{"compound": "PdPt2Co3O6", "space_group": "C2/m", "system": "+2.4% biaxial strain in the (001) plane", "method": "DFT (PBEsol)", "remark": "doubtful", "DOS near EF (about ±0.4 eV) [states/eV per atom]": 0.280}
{"compound": "half-Heusler ScNiSb", "space_group": "F-43m", "method": "DFT (PBE)", "average volume per atom [A^3/atom]": 19.1}
{"compound": "HfMoN2", "space_group": "P3m1", "method": "PET-OMat-S (machine-learned potential)", "average volume per atom [A^3/atom]": 11.1}
{"compound": "Sc5AlN6", "space_group": "C2/m", "system": "(001) plane strained biaxially by -1%", "method": "SevenNet-0 (machine-learned potential)", "average volume per atom [A^3/atom]": 10.9}
{"compound": "calcite CaCO3", "space_group": "R-3c", "system": "+2.25% shear strain between [1-100] and [0001]", "method": "WC", "remark": "doubtful", "average electron effective mass [mₑ]": 2.10}
{"compound": "NbMoCu6", "space_group": "P-6m2", "method": "PET-MAD-S 1.6 (machine-learned potential)", "average volume per atom [A^3/atom]": 12.9}
{"compound": "HfWO4", "space_group": "I-4m2", "method": "r2SCAN meta-GGA", "DOS near EF (about ±0.2 eV) [states/eV per atom]": 0.444}
{"compound": "LiHgP", "space_group": "F-43m", "system": "(111) plane strained biaxially by +1%", "method": "PET-MAD-S 1.6+D3(BJ) (machine-learned potential)", "lowest optical phonon frequency at Γ (imaginary shown as negative) [1/cm]": 143.9}
{"compound": "Pb2Ga2Te5", "space_group": "P-3m1", "method": "DFT-LDA", "DOS near EF (about ±0.2 eV) [states/eV per atom]": 0.306}
{"compound": "RbSbF6", "space_group": "R-3", "method": "DFT (PBEsol)", "lowest optical phonon frequency at Γ (imaginary shown as negative) [1/cm]": 51.56, "average ε∞": 2.055, "directionally averaged long-wavelength refractive index": 1.433, "extraordinary minus ordinary refractive index": 0.013}
{"compound": "Ta2Nb2Se5Te3", "space_group": "P3m1", "method": "PBE+D3(BJ)", "formation energy per atom [eV per atom]": -0.64}
{"compound": "RhGe", "space_group": "Pnma", "method": "DFT (PBE)", "cell length a [Å]": 5.712, "lattice parameter b [Å]": 3.346, "unit-cell parameter c [Å]": 6.487, "density ρ [g cm⁻³]": 9.404, "mean nearest-neighbour distance [Å]": 2.493, "minimum distance from Ge to its nearest neighbors [Å]": 2.493, "observed": "a = 5.7, b = 3.25, c = 6.48 Å (diffraction, on the paper's own axes), density = 9.7 g/cm³ (orthorhombic)"}
{"compound": "CrGeTe3", "system": "2D form, both in-plane lattice constants changed by +2.4%", "method": "DFT-LDA", "theoretical energy band gap [eV]": 0.50}
{"compound": "MgCdSTe", "space_group": "P3m1", "system": "+3% biaxial strain in (0001), no Poisson relaxation", "method": "PBE+D3(BJ)", "lowest optical phonon frequency at Γ (imaginary shown as negative) [1/cm]": 39.97}
{"compound": "Ga4PN3", "space_group": "P-43m", "method": "DFT (PBEsol)", "VRH shear modulus G [GPa]": 81.56, "Hill Young's modulus EH [GPa]": 206.4, "elastic stiffness coefficient c11 [GPa]": 217.2, "elastic stiffness coefficient c12 [GPa]": 111.2, "elastic stiffness coefficient c44 [GPa]": 108.9}
{"compound": "Nb3Co3SnGeSi2", "space_group": "Pm", "system": "+2% uniaxial strain along [100]", "method": "r2SCAN meta-GGA", "cell length a [Å]": 6.284, "density ρ [g cm⁻³]": 7.500, "mean nearest-neighbour distance [Å]": 2.382}